Simulation summary

With GGA-PBE, we obtain for natrotantite (Na2Ta4O11) an E_form of -2.73 eV atom⁻¹.
Calculations on chalcopyrite CuGaSe2 in I-42d with r²SCAN yield an E_form of -0.57 eV atom⁻¹. In the lab, CuGaSe2 (I-42d) shows a formation enthalpy of -316.6 kJ/mol.
Calculations on β-magnesium molybdate in C2/m with GGA-PBEsol yield an E_form of -2.34 eV atom⁻¹. Experimentally, it has a formation enthalpy of -1401.2 kJ/mol (298 K).
With GGA-PBE, we obtain for monoclinic potassium chlorate an E_form of -0.73 eV atom⁻¹. In experiments on it, the formation enthalpy is -93.5 kcal/mol (monoclinic, 298 K).
With HSE06+D3, we obtain for KV4O10 (potassium vanadium oxide) in Cmcm an E_form of -2.35 eV atom⁻¹.
With MACE-MPA-0 (a learned potential that was trained on PBE), at its own relaxed structure and not DFT's, we obtain for fluorite cadmium fluoride in Fm-3m an E_form of -2.17 eV atom⁻¹. Experiment gives CdF2 (Fm-3m) a formation enthalpy of -700 kJ/mol (298 K, thermochemical tables).
With HSE06, we obtain for Lu5Si3 (lutetium silicide) in P63/mcm an E_form of -0.76 eV atom⁻¹.
Calculations on cobalt(II,III) oxide in Fd-3m with r2SCAN+D3 (remark: D3 may have made this false) yield an E_form of -1.38 eV atom⁻¹. As measured, it has a formation enthalpy of -891 kJ/mol.
With LDA, we obtain for holmium phosphate in I41/amd an E_form of -3.43 eV atom⁻¹. In the lab, HoPO4 (I41/amd) shows a formation enthalpy of -1972 kJ/mol (powder, 298.15 K, oxide-melt solution calorimetry).
With PBE0, we obtain for spinel zinc gallate in Fd-3m an E_form of -1.90 eV atom⁻¹.
With r2SCAN+D3, we obtain for La3CuO2S3 in Pnma an E_form of -2.72 eV atom⁻¹.
Calculations on defect chalcopyrite HgIn2Te4 with HSE06, corrected for spin-orbit coupling yield an E_form of -0.42 eV atom⁻¹.
Calculations on BiCuOSe in P4/nmm with B3LYP yield an E_form of -0.66 eV atom⁻¹.
Calculations on cubic cesium silver bismuth bromide with HSEsol yield an E_form of -1.24 eV atom⁻¹.
With MS2, we obtain for Ti3O5(OH)2 in C2/m an E_form of -2.56 eV atom⁻¹.
With r²SCAN, we obtain for wurtzite BeO in P63mc an E_form of -2.97 eV atom⁻¹. Experiment gives BeO (P63mc) a formation enthalpy of -3.159 eV/atom (bromellite).